As measured, the (110) surface of GaP (F-43m) has an electron affinity of 3.74 eV ((110) face, photoemission ionisation energy less the band gap). DFT-r2SCAN gives cubic gallium phosphide(110) (11.7 Å slab) a CBM depth below vacuum of 4.14 eV.